First-principles data

crystal & symmetry & system & observed & method & remark & result \\
\hline
Zn$_2$SSe & R3m & - & - & PET-MAD-S 1.6 (machine-learned potential) & - & volume 21.1 A^3/atom \\
Pt$_4$BC & I4/mmm & - & - & PET-OMat-S (machine-learned potential) & - & volume 13.1 A^3/atom \\
HfTaC$_2$ & P$\bar{3}$m1 & - & - & PET-OMAD-S (machine-learned potential) & - & formation energy from the elements -0.42 eV atom⁻¹ \\
GaCu$_2$Sr & R$\bar{3}$m & - & - & r²SCAN+rVV10 & - & density of electronic states g(E) within roughly 0.2 eV on either side of the Fermi level 0.450 states/eV per atom; average electron speed at the Fermi level 6.549 10⁵ m/s \\
PbGe$_2$Se$_3$ & P$\bar{3}$m1 & using the PbSn$_2$Se$_3$ cell parameters & - & PBE & without LO-TO splitting & highest phonon wavenumber at q = 0 (without LO–TO splitting) 147 cm-1 \\
Heusler AlRu$_2$Ta & Fm$\bar{3}$m & - & - & PBEsol & - & formation energy from the elements -0.71 eV atom⁻¹ \\
CdMgS$_2$ & P3m1 & using the MgCdSe$_2$ cell parameters & - & PBE & - & static relative permittivity 10.4 \\
BiPbAu$_4$ & F$\bar{4}$3m & - & - & MACE-MPA-0 (machine-learned potential) & - & volume 22.4 A^3/atom \\
Sr2CuTl2O6 & Cmce & - & - & PBEsol & - & density of electronic states g(E) within roughly 0.4 eV on either side of the Fermi level 0.140 states/eV per atom \\
wurtzite zinc oxide & - & - & formation enthalpy = -83.7 kcal/mol, or -1.81 eV/atom (zincite, 298 K) & PBE+D3(BJ) & - & formation energy from the elements -1.43 eV atom⁻¹ \\
PtAuSn2 & P-3m1 & - & - & PBE & - & formation energy from the elements -0.36 eV atom⁻¹ \\
LiPS$_3$ & C2/m & - & volume = 20.67 Å³/atom (diffraction) & PET-OMat-S (machine-learned potential) & - & volume 21.8 A^3/atom \\